DFT results

MACE-MPA-0+D3(BJ) (machine-learned potential) gives AlB7P8 (P-6m2, no. 187) (remark: doubtful: it relaxed to a cell whose proportions differ from the given one's by over 8%) a cell volume per atom of 16.8 Å³/atom.

DFT (PBE) predicts that O2Ti (P3221, no. 154) (+2.4% biaxial strain in the (0001) plane) has a cell volume per atom of 20.4 Å³/atom. In the lab, unstrained O2Ti (P42/mnm) shows a volume of 10.41 Å³/atom (diffraction).

CHGNet 0.3.0 (machine-learned potential) predicts that LaO6Y3 (R3, no. 146) (-1.5% biaxial strain in the (0001) plane) has a cell volume per atom of 15.5 Å³/atom.

DFT (PBE) gives BiFe3Ga (R-3m, no. 166) a cell volume per atom of 15.5 Å³/atom.

r2SCAN+D4 predicts that trigonal Te (P3221) (+1% uniaxial strain along [1-100]) has a cell volume per atom of 34.8 Å³/atom. Experimentally, unstrained Te (P3121) has a volume of 33.99 Å³/atom (diffraction).

DFT-LDA predicts that Ir5Ru (C2/m, no. 12) (-2.4% uniaxial strain along [001]) has a cell volume per atom of 13.7 Å³/atom.

LAK gives O6SnSr2Ti (P4/mmm, no. 123) a cell volume per atom of 12.9 Å³/atom.

PET-OMat-S (machine-learned potential) predicts that GeO8Sn3 (Pmmm, no. 47) (-1% biaxial strain in the (001) plane) has a cell volume per atom of 11.7 Å³/atom.